DFT results

Formula, Symmetry, Case, Functional, Remark, Result, measured
NbMo₂S₃Se₃, P3m1, uniaxially strained by +1% along [1-100], r2SCAN+D3(BJ), -, electronic DOS in a window of about ±0.2 eV centered on the Fermi energy 0.305 states/eV per atom; elastic strain energy 1.020 meV/atom; axial stress under uniaxial loading (tensile positive) 1.726 GPa, -
NiAg₂Sn₄, C2/m, -, r2SCAN meta-GGA, -, theoretical density 8.281 g/cm3; average nearest-neighbor distance ⟨dNN⟩ 2.664 angstrom; unit-cell parameter a 12.79 angstrom; b-axis length 4.194 angstrom; unit cell dimension c 5.727 angstrom; β angle of the conventional unit cell 102.0 °, -
ordered In₀.₅Ga₀.₅P₀.₇₅As₀.₂₅, Pm, biaxially strained by +1.5% in the (001) plane, DFT-LDA, doubtful: the gap is so narrow that the bands may be crossed or inverted, calculated E_gap 0.1 eV, -
BaIr2Tl5, Immm, -, r2SCAN meta-GGA, -, theoretical density 12.22 g/cm3; average nearest-neighbor distance ⟨dNN⟩ 2.807 angstrom; unit-cell parameter a 4.520 angstrom; b-axis length 7.922 angstrom; unit cell dimension c 11.72 angstrom; avg. 1NN shell distance (Tl site) 2.821 angstrom, -
CoAl₈, I4/mmm, -, WC, -, electronic DOS in a window of about ±0.2 eV centered on the Fermi energy 0.542 states/eV per atom, -
Li₂SiWO₆, R3, -, DFT (PBEsol), without LO-TO splitting, ω_max(Γ) 829 cm-1, -
Sn3Ge4S3Se4, R3m, -, SCAN+rVV10, doubtful: it includes the strain energy of another functional's geometry, enthalpy of formation -0.3 eV atom⁻¹, -
CuInBr4, I-4, -, optB88-vdW, doubtful: it relaxed to a cell whose proportions differ from the given one's by over 8%, average volume per atom 30 Å³/atom, -
MnGe4S5, I4, on the lattice of MnGe4Se5, DFT (PBEsol), -, electron effective mass 0.51 m₀, -
Ag₂Sb₂MnSe₆, C2/c, -, DFT (PBEsol), -, average volume per atom 23 Å³/atom, -
CoCu₃Ni₄, P4/mmm, -, DFT (PBEsol), -, electronic DOS in a window of about ±0.2 eV centered on the Fermi energy 1.006 states/eV per atom; DOS spin polarization near EF -37.53 %; maximum spin magnetic moment on a single atom 1.752 μB, -
B2 W₀.₅Mo₀.₅, -, -, r2SCAN meta-GGA, -, calculated E_gap 0.0 eV, -
cubic perovskite LaGaO₃, -, -, MACE-MPA-0 (machine-learned potential), -, average volume per atom 12 Å³/atom, LaGaO3 (Pnma): volume = 11.78 Å³/atom (diffraction)
La2PbZrO6, R3, -, DFT (PBEsol), -, electron effective mass 2.29 m₀, -
CaCoSb2, P4/nmm, at 6 GPa, r2SCAN meta-GGA, -, net magnetization 0.2 Bohr magnetons per atom, -
URhP₂, P4/nmm, -, DFT (PBEsol), -, electronic DOS in a window of about ±0.2 eV centered on the Fermi energy 1.183 states/eV per atom, -